## AgTaI6 (C222_1)
r²SCAN+rVV10 results
V/N: 37.6 Å3/atom

## CsTlO2 (R3m)
r²SCAN results
V/N: 18.4 Å3/atom

## orthorhombic potassium calcium chloride
r²SCAN results
V/N: 28.6 Å3/atom

## RbMnO2 (I-42d)
r²SCAN+rVV10 results
V/N: 16.1 Å3/atom

## U3P3S (Cc)
r²SCAN results
V/N: 20.8 Å3/atom

## CaLuPd6Ge (P2_1/m)
GGA-PBEsol results
V/N: 17.2 Å3/atom

## Be9B2C2 (P4/mmm)
r²SCAN+rVV10 results
V/N: 7.1 Å3/atom

## SrIr2Sn2 (P4/nmm)
r²SCAN results
V/N: 22.2 Å3/atom

## Ni3Fe2TeO9 (P6_3cm)
r²SCAN results
V/N: 10.2 Å3/atom

## Li4CuZnO4 (Pmm2)
r²SCAN results
V/N: 9.5 Å3/atom

## manganese(II) tungstate (MnWO4) (I4_1md)
r²SCAN+U results
V/N: 11.7 Å3/atom
measured: MnWO4 (P2/c): volume 11.58 Å³/atom (diffraction)

## lithium tetrahydroborate (LiBH4) (P6_3mc)
r²SCAN results
V/N: 7.9 Å3/atom

## K2IrTlH6 (Fm-3m)
r²SCAN results
V/N: 14.1 Å3/atom

## Li3Ge (P-6m2)
GGA-PBE results
V/N: 15.5 Å3/atom

## Na2LiAl(BO3)2 (P-3m1)
r²SCAN results
V/N: 9.5 Å3/atom

## LuRh2Ge2 (I4/mmm)
r²SCAN results
V/N: 17.0 Å3/atom

## NaRu2O4 (P-1)
r²SCAN+rVV10 results
V/N: 12.1 Å3/atom

## MnScO3 (Cc)
r²SCAN+U+rVV10 results
V/N: 10.9 Å3/atom

## KCu3Cl4 (I-42m)
r²SCAN+rVV10 results
V/N: 20.6 Å3/atom

## CsCoO2 (C2/c)
r²SCAN+U+rVV10 results
V/N: 19.7 Å3/atom

## KCuGaF6 (P4/nmm)
r²SCAN+rVV10 results
V/N: 13.4 Å3/atom
measured: KCuGaF6 (P21/c): volume 13.52 Å³/atom (diffraction)

## Ni3Ta2S8 (C2/m)
GGA-PBE results
V/N: 21.3 Å3/atom
measured: Ni3Ta2S8 (Pbam): volume 18.10 Å³/atom (diffraction)

## Na2Ag2IrO4 (P4_2/m)
r²SCAN results
V/N: 13.5 Å3/atom

## Mn2O(AsO4) (C2/c)
r²SCAN+U results
V/N: 12.1 Å3/atom